First-principles data

Y2CuAuAl6 (space group P4mm) / r2SCAN / ħω_p 4.3 eV / rms Fermi velocity √⟨v_F²⟩ 0.74 ×10⁶ m/s / N(E_F) for both spins 0.24 per eV per atom / λ_ep 0.25 / electron–phonon transport coupling constant λ_tr 0.26 / phonon energy at which the cumulative transport electron-phonon coupling reaches half its total 15 meV
Mo3P (space group I-42m) / r2SCAN / ħω_p 2.7 eV / rms Fermi velocity √⟨v_F²⟩ 0.23 ×10⁶ m/s / Allen–Dynes logarithmically averaged phonon energy 19 meV / ħω̄_2 22 meV / λ⟨(ħω)²⟩ 470 meV² / median phonon energy weighted by α²F(ω)/ω 19 meV
hexagonal close-packed Os / r2SCAN / plasma energy ħω_p along a 8.1 eV / plasma frequency ω_p along c 9.6 eV
GdRu2Ge2 (space group I4/mmm) / PBEsol / plasma frequency of the majority-spin carriers 3.3 eV / N(E_F) for majority spin 0.29 per eV per atom / electron-phonon coupling strength in the majority-spin channel 0.32 / transport e-ph coupling strength of majority-spin electrons 0.36 / minority-spin plasma energy 2.6 eV / minority-spin density of states at the Fermi level 0.31 per eV per atom
Ti3N (space group P6_322) / r2SCAN / ħω_p 1.9 eV / rms Fermi velocity √⟨v_F²⟩ 0.24 ×10⁶ m/s / Allen–Dynes logarithmically averaged phonon energy 23 meV / ħω̄_2 30 meV / λ⟨(ħω)²⟩ 230 meV² / median phonon energy weighted by α²F(ω)/ω 23 meV
UPd5Al2 (space group I4/mmm) / PBEsol / plasma frequency of the majority-spin carriers 1.9 eV / N(E_F) for majority spin 1.20 per eV per atom / electron-phonon coupling strength in the majority-spin channel 0.30 / transport e-ph coupling strength of majority-spin electrons 0.37 / minority-spin plasma energy 2.7 eV / minority-spin density of states at the Fermi level 0.12 per eV per atom
cubic Laves phase LaAl2 / r2SCAN / ħω_p 3.8 eV / rms Fermi velocity √⟨v_F²⟩ 0.45 ×10⁶ m/s / Allen–Dynes logarithmically averaged phonon energy 16 meV / ħω̄_2 20 meV / λ⟨(ħω)²⟩ 240 meV² / median phonon energy weighted by α²F(ω)/ω 13 meV
Ba2Sb (space group I4/mmm) / PBEsol with spin–orbit coupling / ħω_p 2.2 eV / rms Fermi velocity √⟨v_F²⟩ 0.31 ×10⁶ m/s / Allen–Dynes logarithmically averaged phonon energy 6.3 meV / ħω̄_2 7.2 meV / λ⟨(ħω)²⟩ 40 meV² / median phonon energy weighted by α²F(ω)/ω 5.6 meV
MnP-type ZrTe (space group Pnma) / r2SCAN / ħω_p 2.0 eV / rms Fermi velocity √⟨v_F²⟩ 0.31 ×10⁶ m/s / N(E_F) for both spins 0.39 per eV per atom / λ_ep 0.28 / electron–phonon transport coupling constant λ_tr 0.28 / phonon energy at which the cumulative transport electron-phonon coupling reaches half its total 15 meV
Pt2Mo-type VNi2 / r2SCAN / ħω_p 5.4 eV / rms Fermi velocity √⟨v_F²⟩ 0.39 ×10⁶ m/s / N(E_F) for both spins 0.81 per eV per atom / λ_ep 0.38 / electron–phonon transport coupling constant λ_tr 0.44 / phonon energy at which the cumulative transport electron-phonon coupling reaches half its total 24 meV
Hf6CoBi2 (space group P-62m) / r2SCAN / ħω_p 3.3 eV / rms Fermi velocity √⟨v_F²⟩ 0.40 ×10⁶ m/s / N(E_F) for both spins 0.54 per eV per atom / λ_ep 0.56 / electron–phonon transport coupling constant λ_tr 0.76 / phonon energy at which the cumulative transport electron-phonon coupling reaches half its total 7.6 meV
ScCu2 (space group I4/mmm) / r2SCAN / ħω_p 4.7 eV / rms Fermi velocity √⟨v_F²⟩ 0.58 ×10⁶ m/s / Allen–Dynes logarithmically averaged phonon energy 15 meV / ħω̄_2 20 meV / λ⟨(ħω)²⟩ 91 meV² / median phonon energy weighted by α²F(ω)/ω 16 meV
Sn2Se3 (space group P-3m1) / r2SCAN / ħω_p 2.6 eV / rms Fermi velocity √⟨v_F²⟩ 0.47 ×10⁶ m/s / N(E_F) for both spins 0.31 per eV per atom / λ_ep 0.74 / electron–phonon transport coupling constant λ_tr 0.73 / phonon energy at which the cumulative transport electron-phonon coupling reaches half its total 8.5 meV
Mo3Sb7 (space group Im-3m) / PBEsol with spin–orbit coupling / ħω_p 2.0 eV / rms Fermi velocity √⟨v_F²⟩ 0.18 ×10⁶ m/s / N(E_F) for both spins 0.99 per eV per atom / λ_ep 0.89 / electron–phonon transport coupling constant λ_tr 0.93 / phonon energy at which the cumulative transport electron-phonon coupling reaches half its total 14 meV; vs experimental value: electron–phonon coupling constant 0.57 (polycrystal, by McMillan's formula, McMillan equation)
AuCu3-type HoGa3 / r2SCAN / ħω_p 7.3 eV / rms Fermi velocity √⟨v_F²⟩ 0.94 ×10⁶ m/s / Allen–Dynes logarithmically averaged phonon energy 12 meV / ħω̄_2 14 meV / λ⟨(ħω)²⟩ 140 meV² / median phonon energy weighted by α²F(ω)/ω 12 meV
La3PbC (space group Pm-3m) / r2SCAN / ħω_p 2.9 eV / rms Fermi velocity √⟨v_F²⟩ 0.44 ×10⁶ m/s / N(E_F) for both spins 0.49 per eV per atom / λ_ep 0.73 / electron–phonon transport coupling constant λ_tr 0.78 / phonon energy at which the cumulative transport electron-phonon coupling reaches half its total 10 meV